DFT results

When NiAs-type RhBi (P63/mmc) (on the lattice of NiBi) is calculated with DFT (PBE), the density of electronic states g(E) within roughly 0.2 eV on either side of the Fermi level is 0.590 states/eV per atom and the ⟨vF⟩ is 6.651 10⁵ m/s.
We ran WC on L12 Ni₃Fe and found that its density of electronic states g(E) within roughly 0.2 eV on either side of the Fermi level is 0.739 states/eV per atom, its spin polarisation near the Fermi level is -57.24 % and its largest on-site spin moment is 2.802 Bohr magnetons. In experiments on Ni3Fe (Pm-3m), the ordered moment is 3.1 μB (single crystal, for Fe, 300 K, atomically ordered, neutron scattering).
We ran DFT (PBEsol) on LuRh₂InBi intermetallic (I4mm) and found that its density of electronic states g(E) within roughly 0.2 eV on either side of the Fermi level is 0.439 states/eV per atom.
We ran DFT (PBE) on Zr3Ti2N5 (C2/m) (-3% biaxial strain in the (100) plane) and found that its density of electronic states g(E) within roughly 0.2 eV on either side of the Fermi level is 0.380 states/eV per atom, its total energy per atom referenced to zero strain is 37.41 meV/atom and its average in-plane stress (tensile positive) is -18.91 GPa.
We ran PBEsol+U on LaVO3 (Pm-3m) and found that its density of electronic states g(E) within roughly 0.2 eV on either side of the Fermi level is 0.543 states/eV per atom.
When hafnium germanide (HfGe) (P3̄m1) is calculated with DFT (PBE), the density of electronic states g(E) within roughly 0.2 eV on either side of the Fermi level is 0.585 states/eV per atom and the ⟨vF⟩ is 4.302 10⁵ m/s.
We ran DFT (PBEsol) on CdI2-type palladium ditelluride (P = 8 GPa) and found that its density of electronic states g(E) within roughly 0.2 eV on either side of the Fermi level is 0.434 states/eV per atom and its ⟨vF⟩ is 7.516 10⁵ m/s.
When potassium manganese phosphide (KMnP) (P4/nmm) (+3% biaxial strain in (001), no Poisson relaxation) is calculated with DFT-LDA (remark: not the ground state), the density of electronic states g(E) within roughly 0.2 eV on either side of the Fermi level is 0.921 states/eV per atom, the spin polarisation near the Fermi level is -57.70 % and the largest on-site spin moment is 1.662 Bohr magnetons. Experimentally, unstrained KMnP (P4/nmm) has an ordered moment of 3.96 μB (powder, for Mn, 12 K, neutron diffraction).
When tantalum (Fm3̄m) is calculated with r2SCAN meta-GGA, the density of electronic states g(E) within roughly 0.2 eV on either side of the Fermi level is 1.106 states/eV per atom, the ⟨vF⟩ is 5.820 10⁵ m/s and the E − E_bcc is 236.8 meV/atom.
When Ti₃MoRuCo intermetallic (P4mm) is calculated with DFT-LDA, the density of electronic states g(E) within roughly 0.2 eV on either side of the Fermi level is 0.803 states/eV per atom and the largest on-site spin moment is 0.000 Bohr magnetons.
We ran DFT (PBEsol) on Ag2MnGeSe4 (I-42m) (remark: not the ground state; doubtful) and found that its density of electronic states g(E) within roughly 0.2 eV on either side of the Fermi level is 0.034 states/eV per atom and its spin polarisation near the Fermi level is 47.50 %.
We ran DFT (PBE) on In2Ga2NAs3 (R3m) and found that its density of electronic states g(E) within roughly 0.2 eV on either side of the Fermi level is 0.082 states/eV per atom.
When TiNiZn2 (Fm-3m) is calculated with DFT (PBE), the density of electronic states g(E) within roughly 0.2 eV on either side of the Fermi level is 0.542 states/eV per atom and the ⟨vF⟩ is 2.795 10⁵ m/s.
When titanium iron silicide (Ti₃FeSi₄) (R3) (constrained to the Mn₃FeSi₄ lattice) is calculated with optB88-vdW, the density of electronic states g(E) within roughly 0.2 eV on either side of the Fermi level is 0.613 states/eV per atom.
When InH₂F (P4/mmm) is calculated with DFT-LDA, the density of electronic states g(E) within roughly 0.2 eV on either side of the Fermi level is 0.070 states/eV per atom.
When InGa2Sb2As (P3m1) (+1% biaxial strain in the (11-20) plane) is calculated with SCAN, the density of electronic states g(E) within roughly 0.2 eV on either side of the Fermi level is 0.077 states/eV per atom.
We ran DFT (PBEsol) on yttrium palladium germanide (YPd₃Ge) (P4mm) (+1% biaxial strain parallel to (001)) and found that its density of electronic states g(E) within roughly 0.2 eV on either side of the Fermi level is 0.543 states/eV per atom, its total energy per atom referenced to zero strain is 1.581 meV/atom and its average in-plane stress (tensile positive) is 1.361 GPa.
When vanadium niobium nitride (V₂NbN₃) (P6̄) (+2.25% biaxial strain in (0001), no Poisson relaxation) is calculated with r2SCAN meta-GGA (remark: doubtful: the average over energy may be far from the value at the Fermi level itself, and can even change the other way), the density of electronic states g(E) within roughly 0.2 eV on either side of the Fermi level is 0.265 states/eV per atom.
When Ag₃Pd₃Sn₂ intermetallic (Pmm2) (constrained to the Ag₃Cu₃Sn₂ lattice) is calculated with AM05, the density of electronic states g(E) within roughly 0.2 eV on either side of the Fermi level is 0.366 states/eV per atom.
When indium monosulfide (Fm3̄m) (P = 1 GPa) is calculated with revTPSS, the density of electronic states g(E) within roughly 0.2 eV on either side of the Fermi level is 0.488 states/eV per atom.
When In3Te2S (P-3m1) is calculated with DFT (PBE), the density of electronic states g(E) within roughly 0.2 eV on either side of the Fermi level is 0.445 states/eV per atom.
When AlB2-type zirconium diboride (+3.6% axial strain in the [112̄0] direction) is calculated with DFT (PBEsol), the density of electronic states g(E) within roughly 0.2 eV on either side of the Fermi level is 0.108 states/eV per atom, the total energy per atom referenced to zero strain is 20.48 meV/atom and the uniaxial tensile stress (negative in compression) is 18.04 GPa.
When Nb₄P₂O (P6̄m2) is calculated with WC, the density of electronic states g(E) within roughly 0.2 eV on either side of the Fermi level is 0.477 states/eV per atom.
We ran DFT (PBE) on tungsten molybdenum carbide (WMoC₂) (Pmm2) (-0.8% axial strain in the [010] direction) and found that its density of electronic states g(E) within roughly 0.2 eV on either side of the Fermi level is 0.187 states/eV per atom and its ⟨vF⟩ is 5.067 10⁵ m/s.